DFT results

With DFT (PBEsol), we obtain for tetragonal RbTlK$_{2}$Cd$_{2}$O$_{4}$ (#99) (1 + 1 superlattice) a ΔH$_{f}$ of -0.97 eV atom⁻¹.
Calculations on tetragonal Ti$_{4}$CO$_{2}$N (#123) (1 + 1 superlattice) with rMS-RPBEl yield a ΔH$_{f}$ of -1.76 eV atom⁻¹.
With MS-PBEl, we obtain for tetragonal Nb$_{4}$FeCu (#125) (1 + 1 superlattice) (remark: doubtful: it includes the strain energy of another functional's geometry) a ΔH$_{f}$ of 0.01 eV atom⁻¹.
With SCAN+rVV10, we obtain for rhombohedral CdHgS$_{2}$ (#166) a ΔH$_{f}$ of -0.36 eV atom⁻¹.
Calculations on orthorhombic cobalt monogermanide (#62) with r2SCAN meta-GGA yield a ΔH$_{f}$ of -0.06 eV atom⁻¹.
With PET-OMAD-S (machine-learned potential), we obtain for rhombohedral MgZnC$_{2}$N$_{4}$ (#166) (2 + 2 superlattice) a ΔH$_{f}$ of -0.38 eV atom⁻¹.
Calculations on BiSeI (P63mc) with r2SCAN+D3(BJ) yield a ΔH$_{f}$ of -0.60 eV atom⁻¹. Experimentally, BiSeI (Pnma) has a formation enthalpy of -0.3538 eV/atom (powder, 298 K, EMF with an ionic-liquid electrolyte).
With PET-OMAD-S (machine-learned potential), we obtain for hexagonal HfNbCS (#187) a ΔH$_{f}$ of -1.19 eV atom⁻¹.
Calculations on hexagonal Mo$_{4}$AlRuN$_{2}$ (#187) (2 + 2 superlattice) with PET-MAD-S 1.6 (machine-learned potential) yield a ΔH$_{f}$ of -0.29 eV atom⁻¹.
With DFT-LDA, we obtain for NiPtAl4 (P4/mmm) (1 + 1 superlattice) a ΔH$_{f}$ of -0.68 eV atom⁻¹.
Calculations on orthorhombic CdHgZn$_{4}$Se$_{2}$Te$_{4}$ (#21) (1 + 1 superlattice) with optB88-vdW (remark: doubtful: it includes the strain energy of another functional's geometry) yield a ΔH$_{f}$ of -0.31 eV atom⁻¹.
With r2SCAN meta-GGA, we obtain for VPd2Pt2 (P4/m) (1 + 1 superlattice) a ΔH$_{f}$ of -0.32 eV atom⁻¹.
Calculations on orthorhombic TiCo$_{2}$CuAl$_{2}$ (#38) with DFT (PBEsol) yield a ΔH$_{f}$ of -0.46 eV atom⁻¹.
With r2SCAN meta-GGA, we obtain for orthorhombic TiPtSi$_{2}$ (#63) a ΔH$_{f}$ of -0.69 eV atom⁻¹.
Calculations on CaF2-type nickel disilicide with HSE06 hybrid DFT yield a ΔH$_{f}$ of -0.35 eV atom⁻¹. In experiments on it, the formation enthalpy is -87 kJ/mol.
Calculations on hexagonal Cr$_{2}$CN (#187) (1 + 1 superlattice) with DFT-LDA (remark: doubtful: it includes the strain energy of another functional's geometry) yield a ΔH$_{f}$ of -0.52 eV atom⁻¹.
With HSE06 hybrid DFT, we obtain for orthorhombic Yb$_{2}$PdPtSb$_{2}$ (#31) (2 + 2 superlattice) a ΔH$_{f}$ of -0.95 eV atom⁻¹.
Calculations on monoclinic bismuth tantalate (#13) with DFT (PBEsol) yield a ΔH$_{f}$ of -2.31 eV atom⁻¹.
Calculations on wolframite-type scandium niobate (#13) with HSE06 hybrid DFT yield a ΔH$_{f}$ of -3.29 eV atom⁻¹.
With r2SCAN meta-GGA, we obtain for rhombohedral Sr$_{2}$SbBr (#166) a ΔH$_{f}$ of -1.75 eV atom⁻¹.
With BEEF-vdW, we obtain for Sc6AsPS4 (Pmmn) (2 + 2 superlattice) (remark: doubtful: it includes the strain energy of another functional's geometry) a ΔH$_{f}$ of -1.77 eV atom⁻¹.
Calculations on monoclinic Ca$_{2}$AgMg (#11) with HSE06 hybrid DFT yield a ΔH$_{f}$ of -0.16 eV atom⁻¹.
With MACE-MPA-0 (machine-learned potential), we obtain for hexagonal TaMoC$_{2}$ (#187) (1 + 1 superlattice) a ΔH$_{f}$ of -0.20 eV atom⁻¹.
Calculations on orthorhombic ZrTaSiGe$_{3}$ (#25) (1 + 1 superlattice) with HSE06 hybrid DFT yield a ΔH$_{f}$ of -0.31 eV atom⁻¹.
Calculations on tetragonal La$_{2}$Y$_{2}$Mg$_{2}$AlGa (#99) (1 + 1 superlattice) with HSE06 hybrid DFT (remark: doubtful: it includes the strain energy of another functional's geometry) yield a ΔH$_{f}$ of -0.37 eV atom⁻¹.
With SOGGA, we obtain for cubic TiRhNi$_{4}$ (#216) a ΔH$_{f}$ of -0.30 eV atom⁻¹.
With vdW-DF-cx, we obtain for Ga4TeSeS2 (P3m1) (1 + 1 superlattice) (remark: doubtful: it includes the strain energy of another functional's geometry) a ΔH$_{f}$ of -0.55 eV atom⁻¹.
With vdW-DF2, we obtain for HfTiCo₂B₆ (#12) (2/2 superlattice) a ΔH$_{f}$ of -0.54 eV atom⁻¹.
With HSE06 hybrid DFT, we obtain for orthorhombic YSn (#63) a ΔH$_{f}$ of -0.88 eV atom⁻¹.
Calculations on rhombohedral NaLiCa$_{2}$Cl$_{6}$ (#146) (1 + 1 superlattice) with r2SCAN+D3(BJ) (remark: doubtful: it includes the strain energy of another functional's geometry) yield a ΔH$_{f}$ of -2.52 eV atom⁻¹.
With HSE06 hybrid DFT, we obtain for rhombohedral Ag$_{2}$AlGaO$_{4}$ (#166) (2 + 2 superlattice) a ΔH$_{f}$ of -1.65 eV atom⁻¹.
With MACE-MPA-0 (machine-learned potential), we obtain for Ca4Co3Ir3Pb2 (R-3m) (2 + 2 superlattice) a ΔH$_{f}$ of -0.09 eV atom⁻¹.